1. CaCd2P2 (P-3m1), (11-20) surface plane, 4.3 Å thin film: PBE0@PBE calculated Eg 2.43 eV [measured: bulk CaCd2P2 (P-3m1): band gap 1.58 eV (powder, photoluminescence)]
2. Sr2GaTaO6 (P4/mcc): HSE06@PBE calculated Eg 5.11 eV
3. NiMoP2 (P63/mmc): PBE calculated Eg 0.00 eV
4. Zn6P3I2Cl, sheet: LDA calculated Eg 0.74 eV
5. MgCdCr4Se8 (F-43m): LDA (VWN) calculated Eg 0.23 eV
6. CuPt-ordered GaAlAs2 (R3m), (11-20) surface plane, 6.1 Å thin film: WC calculated Eg 0.34 eV
7. rock-salt magnesium sulfide: HSE06@PBE calculated Eg 3.82 eV
8. VCr2Se2Te4 (C2/m), 2D sheet, 1-layer: LDA calculated Eg 0.00 eV
9. TiW4 (C2/m), (110) surface plane, 8.4 Å thin film: PBEsol calculated Eg 0.00 eV
10. BiSbSTe2 (R3m), 2D sheet, 2-layer slab: HSE06 calculated Eg 0.58 eV
11. InGaAlAs3 (P3m1), (11-20) surface plane, 6.2 Å thin film: PBEsol calculated Eg 0.29 eV
12. HfPtGe2 (Pmn21): BLYP calculated Eg 0.00 eV